DFT results

Formula	Symmetry	measured	Theory	Calculated band-gap energy [eV]
Pb2HgO2Br2	C2/m, #12	-	HSE06	2.99
Ca2LuNbO6	R3, #146	-	r²SCANh	5.18
LaMoN3	R3c, #161	-	HSE06	1.98
Cs2CaYBr6	P-3m1, #164	-	HSE06	1.41
LiCoSe2	P-3m1, #164	-	r²SCAN+rVV10	0.51
LaTiO2N	P212121	-	HSE06+D3	2.65
V2WO6	P42/mnm, #136	-	r²SCAN	0.22
CsRaBiThO6	F-43m, #216	-	r²SCAN	2.16
BaBeSiO4	P213, #198	-	DD-r²SCANH with spin-orbit coupling	8.43
Pd3Sn7Sb2	P-3m1, #164	-	PBE	0.00
Cs4RbBr5	P4/mmm, #123	-	HSEsol	5.53
CrNiSi	Pnma, #62	-	r²SCAN	0.00
SrZn2As2	P-3m1	-	r²SCANh	1.23
CsSiBr3	R3m, #160	-	HSE06	1.94
Mg4InSbTe4	R3m	-	HSE06	1.49
MgBe2O3	Cmc21, #36	-	r²SCAN0	8.59
AuThN	I41/amd, #141	-	r²SCAN	0.10
Li6ZnO4	P42/nmc	-	HSE06	5.50
BiCdO2I	Amm2, #38	BiCdO2I (alloy, I4/mmm): band gap = 2.52 eV (nanostructure, optical absorption edge)	G0W0 with spin-orbit coupling	2.78
BaIn2SiS6	Cc	-	r²SCAN+rVV10	2.75
K2MnO2	Immm	-	HSE06	3.00
Cs3PS3	P213, #198	-	HSEsol	3.23
Rb3LiBe2F8	P-3m1, #164	-	an optimally tuned hybrid with spin-orbit coupling	12.89
Li2TaSbO6	Pnn2	-	HSE06	4.99